First-principles data

BaTiIrGa [No. 216] was studied in SCAN, where its atomic volume equals 19 Å3/atom.
Within hybrid DFT (HSE06), NaLiGaSbS₄ [No. 10] is found to have a mass per unit volume of 3.750 g/cc, a mean nearest-neighbor separation of 2.594 Å, a unit-cell parameter a of 6.531 Å, a lattice parameter b of 3.724 Å, a c-axis lattice parameter of 6.710 Å and a β (conventional cell) of 108.4 deg.
LiCd₂GaTe₄ [No. 121] was studied in DFT (PBEsol), where its bulk modulus B_0 equals 34 GPa.
Within DFT (r2SCAN), HfW₂ [No. 194] is found to have a mass per unit volume of 16.60 g/cc, a mean nearest-neighbor separation of 2.803 Å, a unit-cell parameter a of 5.393 Å, a c-axis lattice parameter of 8.678 Å and a mean distance d_avg of the 16 nearest atoms from the Hf site of 3.179 Å. In the lab, HfW2 (Cu2Mg type, Fd-3m) shows a density of 17.03 g/cm³.
Within DFT (r2SCAN), TiIr₄In₃ [No. 139] is found to have a calculated band gap of 0.0 eV.
Na2MoF6 [P-31m] (-0.75% biaxial strain in the (10-10) plane) was studied in DFT (PBEsol), where its net magnetization equals 0.2 μB per atom.
Li₄Sn₂S₅O [No. 8] was studied in RS-DDH+SOC, where its calculated band gap equals 2.3 eV.
Within DFT (r2SCAN), YAgCuCd [F-43m] is found to have a 589 nm reflectivity of 68.83 %, a n at 589 nm of 1.044, an extinction coefficient κ (λ = 589 nm) of 3.036, a n at 193 nm of 0.920 and an extinction coefficient κ (λ = 193 nm) of 2.061.
CdAsI [No. 11] (under biaxial strain of -3% in the (001) plane) was studied in r²SCAN+D3(BJ), where its DOS within ~0.2 eV of E_F equals 0.155 states/eV per atom, its strain energy E_s equals 9.249 meV/atom and its mean in-plane stress (negative in compression) equals -1.525 GPa.
Within DFT (r2SCAN), HgSn₄Se₅ [No. 166] is found to have an atomic volume of 27 Å3/atom.
Within DFT-LDA, Ru4Pd4Ni [I4/mmm] (+3% uniaxial strain along [001], other dimensions held) is found to have a DOS within ~0.2 eV of E_F of 1.545 states/eV per atom.
Within DFT (r2SCAN), BaSrLi₂S₂F₂ [No. 99] is found to have a formation enthalpy of -2.8 eV atom⁻¹.
K4TlInCl6 [C2/m] (+1.5% biaxial strain in the (010) plane) was studied in CAM-B3LYP, where its calculated smallest direct gap equals 7.145 eV.
Cu₂MnSiS₃Se [No. 8] was studied in MACE-MPA-0 (machine-learned potential), where its bulk modulus B_0 equals 73 GPa.
Gd₂CuO₄ [No. 139] (2 GPa) was studied in DFT (PBEsol), where its relative volume change equals -1.280 %.
cubic CaSiO3 perovskite [Pm-3m] (at 3 GPa) was studied in AM05, where its atomic volume equals 9 Å3/atom. When CaSiO3 (P-1) at ambient pressure is measured, the volume is 12.56 Å³/atom (diffraction).